Computed values

Calculations on rock-salt MgS [Fm-3m] with PBEsol+D3(BJ) yield an elastic Debye temperature of 604.1 K. Calculations on CsNa3I4 [Pm-3m] with PBEsol yield an elastic Debye temperature of 127.0 K. Calculations on rocksalt YS with PBEsol yield an elastic Debye temperature of 386.4 K. In experiments on it, the Debye temperature is 358 K (single crystal, calorimetric, low-temperature specific heat). With PBEsol, we obtain for thortveitite (Sc2Si2O7) [C2/m] an elastic Debye temperature of 682.5 K. Calculations on hcp Ru with PBEsol yield an elastic Debye temperature of 582.5 K. When Ru (P63/mmc) is measured, the Debye temperature is 600 K (hexagonal). With r2SCAN, we obtain for HfTaC2 [P4/mmm] (1/1 SL) an elastic Debye temperature of 579.0 K. Calculations on Ga2AlN3 [I-4m2] with PBEsol yield an elastic Debye temperature of 680.1 K. With PBEsol, we obtain for D022 NbPd3 [I4/mmm] an elastic Debye temperature of 391.9 K. With revPBE+D3(BJ), we obtain for ZnSiN2 [R3m] an elastic Debye temperature of 666.4 K. Calculations on rock-salt LaSe [Fm-3m] with r2SCAN yield an elastic Debye temperature of 252.6 K. As measured, it has a Debye temperature of 231 K (NaCl type, calorimetric, from specific heat at helium temperatures). Calculations on PdSiGe [I-4m2] with PBEsol yield an elastic Debye temperature of 163.5 K. Calculations on BaAlSi [P-6m2] with PBE+D3(BJ) yield an elastic Debye temperature of 353.8 K. Calculations on ordered Nb0.25Ta0.75 [P4/mmm] with r2SCAN yield an elastic Debye temperature of 255.3 K. Measurements on Nb0.25Ta0.75 (alloy, Im-3m) find a Debye temperature of 260 K. Calculations on ordered Hf0.5Ti0.5N [P-6m2] with PBEsol yield an elastic Debye temperature of 603.2 K. Calculations on NiAs-type ScTe [P63/mmc] with r2SCAN yield an elastic Debye temperature of 291.2 K. Calculations on Li8SO3 [Pm-3m] with PBEsol yield an elastic Debye temperature of 752.1 K. Calculations on BeWO4 [F-43m] with PBEsol yield an elastic Debye temperature of 347.9 K. With PBEsol, we obtain for MoTaW2 [P4mm] an elastic Debye temperature of 365.6 K. With PBEsol, we obtain for wurtzite CdSe [P6_3mc] (at 2 GPa) an elastic Debye temperature of 168.4 K. As measured, CdSe (P63mc) at ambient pressure has a Debye temperature of 182 K. Calculations on Mo2CAl [P-6m2] with r2SCAN yield an elastic Debye temperature of 577.7 K. Calculations on CsLaS2 [R-3m] with PET-OMAD-S (machine-learned potential) yield an elastic Debye temperature of 208.8 K. Calculations on ordered Ga0.75Al0.25P [P-4m2] with PBEsol yield an elastic Debye temperature of 451.2 K. Calculations on breithauptite (NiSb) [P6_3/mmc] with PBEsol yield an elastic Debye temperature of 326.4 K. Calculations on Ru2RhPt [I4/mmm] with r2SCAN yield an elastic Debye temperature of 481.9 K. Calculations on TaMo2 [P-3m1] with r2SCAN yield an elastic Debye temperature of 370.5 K. With PBE, we obtain for Ir2Sb [Fm-3m] an elastic Debye temperature of 258.0 K. With r2SCAN, we obtain for WVC2 [P-6m2] an elastic Debye temperature of 660.9 K. Calculations on NbRuNiAl [P4mm] with PBEsol yield an elastic Debye temperature of 389.6 K. Calculations on ZrWN [P3m1] with PBEsol yield an elastic Debye temperature of 454.1 K. Calculations on sudburyite (PdSb) with PBEsol yield an elastic Debye temperature of 236.4 K. Calculations on YScInN3 [I4mm] with PBEsol yield an elastic Debye temperature of 592.6 K. Calculations on Sr2CaNSb [P4/mmm] with PBEsol yield an elastic Debye temperature of 344.7 K.